Computed values

compound & symmetry & system & measured & functional & remark & result \\
\hline
BaMg$_3$O$_4$ & Cmmm, orthorhombic & - & - & PBEsol+D3(BJ) & - & effective mass of electrons 0.28 mₑ \\
GaSb & - & +2.4% shear strain between [001] and [110] & unstrained GaSb (ZnS type, F-43m): band gap 0.7 eV (298 K) & PBE0 & - & computed E$_{gap}$ 1.36 eV \\
AlBiS2 & P2/c & - & - & PET-OMat-S (machine-learned potential) & without LO-TO splitting & ω$_{max}$(Γ) 403 1/cm \\
Cu2CdSiS2Se2 & Fmm2 & at 0.5 GPa & - & SevenNet-l3i5 (machine-learned potential) & - & atomic volume 21.1 Å³ per atom \\
ordered Mg$_{0.2}$Zn$_{0.8}$Te & I-4, tetragonal & - & - & r2SCAN & - & atomic volume 29.6 Å³ per atom \\
KTlS$_5$ & Cm, monoclinic & - & - & HLE16 & - & computed smallest valence-to-conduction band gap at the same k-point 2.132 eV \\
TiHfMoC3 & Imm2 & - & - & r²SCAN+SOC & - & N(E) within ~0.2 eV of E$_F$ 0.316 states/eV per atom \\
K4ZnSb2 & R-3m & +1% biaxial strain in the (10-10) plane & - & DD-RSH-CAM & - & computed E$_{gap}$ 1.95 eV \\
NiCo$_4$ & I4/m, tetragonal & - & - & HSE03 & - & computed E$_{gap}$ 0.00 eV \\
Mg$_2$HgZn$_3$Se$_6$ & P3m1, trigonal & - & - & r2SCAN & - & theoretical density 5.092 g/cm³; average nearest-neighbor distance 2.499 Å; cell parameter a 4.121 Å; unit-cell parameter c 20.38 Å; average nearest-neighbor distance at the 4-coordinate Se site 2.534 Å \\
L21 NbCo$_2$Al & - & +1.6% biaxial strain in the (001) plane, other dimensions held & unstrained NbCo2Al (L2_1, Fm-3m): saturation moment per atom 0.338 μB & PBEsol & - & net spin moment 0.50 Bohr magnetons per atom \\
Ga$_2$NP & R3m, rhombohedral & -1.5% biaxial strain in the (0001) plane & - & HISS & - & computed E$_{gap}$ 0.00 eV \\
ZrS$_2$ & R-3m, rhombohedral & at 1.5 GPa & ZrS2 (P-3m1) at ambient pressure: band gap 1.82 eV & HSEsol & - & computed E$_{gap}$ 1.22 eV \\
MnCd$_3$O$_4$ & Pmmm, orthorhombic & on the lattice of MgCd3O4 & - & PBEsol+DMFT & - & computed E$_{gap}$ 1.02 eV \\
Ca3Se2Te & P-3m1 & - & - & PBEsol & - & enthalpy of formation -1.90 eV per atom \\
L21 TaCo$_2$Ga & - & -1.2% biaxial strain in the (001) plane & - & r2SCAN & - & N(E) within ~0.2 eV of E$_F$ 0.195 states/eV per atom; avg. Fermi velocity v$_F$ 4.985 10⁵ m/s; spin polarization P close to the Fermi level 99.69 %; maximum site-projected spin moment 1.144 Bohr magnetons; strain-induced change in total energy 3.557 meV atom⁻¹; mean in-plane stress (negative in compression) -3.568 GPa \\
Y$_6$NbS$_{12}$ & R-3, rhombohedral & - & - & MACE-MPA-0 (machine-learned potential) & - & atomic volume 23.5 Å³ per atom \\
Hf$_2$CN$_4$ & P-3m1, trigonal & - & - & BEEF-vdW & - & atomic volume 12.5 Å³ per atom \\
Cd$_3$In$_2$O$_6$ & R3m, rhombohedral & on the lattice of Mg3In2O6 & - & r²SCAN+D3(BJ)-ATM & - & computed E$_{gap}$ 0.59 eV \\
Ag$_2$CdGeS$_3$Se & Cm, monoclinic & - & - & SCAN & doubtful: it includes the strain energy of another functional's geometry & enthalpy of formation -0.40 eV per atom \\
CaNiLiGa & R3m, rhombohedral & - & - & PET-OMat-S (machine-learned potential) & without LO-TO splitting & ω$_{max}$(Γ) 394 1/cm \\
orthorhombic LaScO3 & Pnma & - & band gap 6.0 eV (onset of optical conductivity) & PBEsol & - & computed E$_{gap}$ 3.93 eV \\
Mg$_3$Cu$_4$Al & P4/mmm, tetragonal & - & - & HSE06 & - & computed E$_{gap}$ 0.00 eV \\
BaLa$_2$Ru & R3m, rhombohedral & - & - & MACE-MPA-0 (machine-learned potential) & without LO-TO splitting & ω$_{max}$(Γ) 124 1/cm \\